Simulation summary

TaC [No. 216] by PW91 (remark: doubtful: it includes the strain energy of another functional's geometry) -> energy of formation -0.15 eV/atom; vs experiment: TaC (NaCl type, Fm-3m): formation enthalpy = -34.2 kcal/mol (298 K)
La$_{2}$Pd$_{2}$Cd [No. 127], neutral Cd on the Pd site, 30-atom supercell, referenced to the pure elements by PET-MAD-S 1.6 (machine-learned potential) -> defect formation energy 1.26 eV
ordered Hg$_{0.8}$Cd$_{0.2}$Se$_{0.2}$Te$_{0.8}$ [No. 160], (11$\bar{2}$0) slab, 6.8 Å thick layer by PBE+D3(BJ) -> electron affinity 3.68 eV
half-Heusler YPdSb, neutral Y vacancy defect, 24-atom supercell, referenced to the pure elements by MACE-MPA-0 (machine-learned potential) -> defect formation energy 3.96 eV
ordered Mg$_{0.2}$Zn$_{0.8}$O [No. 82] by HSE06@PBE -> calculated band gap 2.97 eV; vs experiment: Mg0.2Zn0.8O (wurtzite, P63mc): band gap = 3.58 eV (film, 300 K, UV-Vis transmittance and reflectance)
BiIn$_{2}$SbTe$_{6}$, atomically thin sheet by PBE (remark: doubtful) -> ionization energy 5.20 eV
alpha-SnSe [Pnma], sheet, 2 layers by LDA -> ionization energy 4.59 eV; vs experiment: SnSe (orthorhombic (GeS-type, Pnma)): ionisation energy = 4.92 eV ((100) face, XPS secondary cut-off)
ordered NiAl$_{0.5}$In$_{2.5}$ [No. 10] by PBE (remark: doubtful: the cell and its end members may not have kept one structure) -> energy of mixing from NiAl3 and NiIn3 in the R-3m structure 88.61 meV/atom
rock-salt KH, (001) slab, 22.4 Å thick layer by PET-OMat-S+D3(BJ) (machine-learned potential) -> surface energy 0.22 J/m2
Ga$_{4}$As$_{3}$N [No. 215] by PBEsol (remark: doubtful) -> density of states within about 0.4 eV of the Fermi level 0.103 states/eV per atom
Rb [P1], neutral Rb vacancy (site 1 of 8), 24-atom cell, from the pure elements by r²SCAN (remark: doubtful: it includes the strain energy of another functional's geometry) -> defect formation energy 0.23 eV
ThNi2P2 [P4/nmm], Ba substituting for Th, 12.5% Ba by r²SCAN -> lattice constant a 4.116 Å, lattice constant c 9.026 Å, mean distance from the doped site to its 18 nearest neighbours 3.174 Å, change in volume per atom 1.206 %
YSc$_{2}$N$_{3}$ [No. 71], (010) slab, 4.6 Å thick layer by PBE (remark: doubtful: it includes the strain energy of another functional's geometry) -> surface energy 0.96 J/m2
zircon-type BNbO$_{4}$, neutral B vacancy defect, 36 atoms per supercell by r²SCAN (remark: doubtful: the moment doesn't fit the electron count, so bands are partly filled on this k-mesh) -> net spin moment of the cell 2.893 μB, largest spin moment on one atom 0.499 μB
cubic CsPbCl$_{3}$ [No. 221] by PBE -> density 3.944 g/cm³, mean distance to the nearest neighbour 3.101 Å, lattice constant a 5.728 Å, mean distance from Cl to its 2 nearest neighbours 2.864 Å; vs experiment: density = 4.168 g/cm³ (cubic perovskite, 323 K, X-ray density), a = 5.61 Å (cubic perovskite)
ordered Cs$_{0.5}$Rb$_{0.5}$Cl$_{0.5}$I$_{0.5}$ [No. 99], neutral Rb vacancy defect, 32-atom supercell, referenced to the pure elements by PBE -> defect formation energy 4.13 eV